| Crystal | Space group | System | Theory | Remark | Result | lab value |
|---|---|---|---|---|---|---|
| Co₅WSi₄ | P4/mmm | - | DFT-r2SCAN | - | magnetic moment per atom 0.42 μ_B/atom | - |
| BaSr₂Ti₃O₉ | P-3m1 | [11-20] axis strained uniaxially by +0.8% | rigid-ion Morse (force field) | - | volume per atom 12.4 Å³ per atom | - |
| Pb2STe | R-3m | R3m order with 50% unlike pairs | DFT-HSE06 | - | energy relative to the R-3m ordering with 25% unlike pairs -0.638 meV per atom | - |
| MnSn₂ | I4/mcm | +2.4% biaxial (110) strain at constant perpendicular cell length | DFT-PBEsol | - | DOS within ~0.2 eV of EF 0.585 states/eV per atom; spin polarization ratio near the Fermi energy -23.05 %; max. atomic spin moment ms 2.461 μB; E_strain 13.20 meV per atom; mean in-plane stress σ∥ (positive = tensile) 4.568 GPa | unstrained MnSn2 (CuAl2 (C16) type, I4/mcm): ordered moment = 2.36 μB (for Mn, 77 K, neutron diffraction) |
| C₆H₈B₂O₄ | P-1 | +2.4% biaxial (010) strain at constant perpendicular cell length | r2SCAN+D3(BJ) | doubtful | harmonic average of the effective mass of holes over crystal directions 1.659 m₀ | - |
| C₈H₁₈N₂O₄ | C2/m | pressurized to 4.5 GPa | HSE06+D3(BJ) | - | volume per atom 6.8 Å³ per atom | C8H18N2O4 (C2/m) at ambient pressure: volume = 8.38 Å³/atom (298 K, diffraction) |
| CaTiGe₂O₇ | C2 | ε_biax = +0.5% in the (001) plane | DFT-r2SCAN | - | E_strain 0.286 meV per atom; mean in-plane stress σ∥ (positive = tensile) 0.963 GPa | - |
| Sr₃WO₆ | C2/m | - | DFT-HSE06 | - | computed energy band gap 4.44 eV | - |
| W6CoPtNi4 | Amm2 | on the lattice of Fe6CoPtNi4 | DFT-r2SCAN | - | DOS within ~0.4 eV of EF 0.700 states/eV per atom | - |
| CoAg | R-3m | ferromagnetic (10-11) planes stacked antiferromagnetically | DFT (LDA) | - | magnetic moment per atom 0.00 μ_B/atom | - |
| V₂TaGe₆ | C222 | cell parameters taken from Hf₂TaGe₆ | r2SCAN+SOC | - | computed energy band gap 0.00 eV | - |
| Zr2Pt6B | Fm-3m | - | OFR2 | - | formation enthalpy -0.75 eV per atom | - |